{"formula": "pyrite-type GeN2", "sg": "Pa-3, #205", "xc": "HSE", "computed band gap [eV]": 3.90}
{"formula": "Zr2TiSi2(100) surface", "sg": "P4/mbm, #127", "case": "10.2 Å film", "xc": "HSE", "computed band gap [eV]": 0.00}
{"formula": "MgCu2SiS2Se2(110) surface", "sg": "Fmm2, #42", "case": "5.5 Å film", "xc": "BEEF-vdW", "computed band gap [eV]": 1.78}
{"formula": "SrMg2Ag4(100) surface", "sg": "I4/mmm, #139", "case": "14.3 Å film", "xc": "HSE", "computed band gap [eV]": 0.00}
{"formula": "Zr3Ti2Ag", "sg": "P4/mmm", "xc": "mTASK", "computed band gap [eV]": 0.00}
{"formula": "UCoP2(100) surface", "sg": "P4/nmm, #129", "case": "5.5 Å film", "xc": "PBEsol+SOC", "computed band gap [eV]": 0.00}
{"formula": "Sn3Ge2S5Se5", "sg": "Cm, #8", "case": "isolated sheet, 2 layers", "xc": "r2SCAN+D3(BJ)", "computed band gap [eV]": 0.51}
{"formula": "SrPdAgAs2(100) surface", "sg": "P4/nmm, #129", "case": "6.6 Å film", "xc": "MS-B86bl", "computed band gap [eV]": 0.00}
{"formula": "TiV2Mo", "sg": "Fm-3m", "xc": "HSE", "computed band gap [eV]": 0.00}
{"formula": "SnCdSe2(110) surface", "sg": "P4/mmm, #123", "case": "11.6 Å film", "xc": "GGA-PBEsol", "computed band gap [eV]": 0.00}
{"formula": "Zr2CoGe(001) surface", "sg": "P2_1/m, #11", "case": "13.7 Å film", "xc": "r2SCAN+rVV10", "computed band gap [eV]": 0.00}
{"formula": "PbSnSSe", "sg": "Cm, #8", "xc": "GGA-PBEsol", "computed band gap [eV]": 0.59}
{"formula": "NbW3Mo2", "sg": "Imma", "case": "(110) surface, 8.1 Å film", "xc": "r²SCAN", "computed band gap [eV]": 0.00}
{"formula": "Ir2MgAl", "sg": "P4/mmm, #123", "xc": "GGA-PBEsol", "computed band gap [eV]": 0.00}
{"formula": "Bi3Te2Se2", "sg": "C2/m, #12", "xc": "HSE", "computed band gap [eV]": 0.00}
{"formula": "MgMnRhPt", "case": "thin (110)-oriented layer, about 9 Å thick", "xc": "r²SCAN", "computed band gap [eV]": 0.00}
{"formula": "LaSb2(100) surface", "sg": "P4/nmm, #129", "case": "4.5 Å film", "xc": "HSE", "computed band gap [eV]": 0.00, "experiment": "bulk LaSb2 (Cmce): band gap = 0 eV (a metal, no gap)"}
{"formula": "MoReSe4", "sg": "Pmmn", "case": "sheet, 4 layers", "xc": "HSE06+D3(BJ)", "computed band gap [eV]": 0.00}
{"formula": "CaAgGe2", "case": "thin (010)-oriented layer, about 8 Å thick (on the ordered crystal's own axes)", "xc": "HSE", "computed band gap [eV]": 0.00}
{"formula": "Ir5Co(10-10) surface", "sg": "P-62m, #189", "case": "16.1 Å film", "xc": "PBEsol+DMFT", "remark": "not the ground state", "computed band gap [eV]": 0.00}
{"formula": "Sr2ZnP2", "sg": "Ibam, #72", "xc": "AM05", "computed band gap [eV]": 0.81}
{"formula": "CdGeAs2", "sg": "Cm, #8", "xc": "GGA-PBEsol", "computed band gap [eV]": 0.00, "experiment": "CdGeAs2 (I-42d): band gap = 0.53 eV"}
{"formula": "InGa3N2As2", "sg": "Cm, #8", "xc": "HSE03", "computed band gap [eV]": 0.00}
{"formula": "AgPSe", "sg": "Pnma, #62", "xc": "HISS+SOC", "remark": "doubtful", "computed band gap [eV]": 0.29}
{"formula": "ScPd2AgGa2(11-20) surface", "sg": "P-3m1, #164", "case": "8.8 Å film", "xc": "HISS", "computed band gap [eV]": 0.00}
{"formula": "Br2ICl", "sg": "C2/m", "xc": "vdW-DF", "computed band gap [eV]": 0.88}
{"formula": "Ti4Nb3(110) surface", "sg": "I4/mmm, #139", "case": "9.2 Å film", "xc": "HSE", "computed band gap [eV]": 0.00}
{"formula": "Ag2GeS3(001) surface", "sg": "P2_1/c, #14", "case": "11.7 Å film", "xc": "HSE", "computed band gap [eV]": 2.76, "experiment": "bulk Ag2GeS3 (Cmc21): band gap = 1.98 eV (optical absorption edge)"}
{"formula": "Sr2Au2Bi", "sg": "Cmmm", "case": "(110) surface, 4.5 Å film", "xc": "HSE", "computed band gap [eV]": 0.00}
{"formula": "Ba2SrTaO6(010) surface", "sg": "C2/m, #12", "case": "9.1 Å film", "xc": "HSE", "computed band gap [eV]": 0.00}
{"formula": "BaPt4B4", "sg": "I4/m", "xc": "HISS", "computed band gap [eV]": 0.00}
{"formula": "TaRu", "sg": "Cmmm", "xc": "HSE", "computed band gap [eV]": 0.00}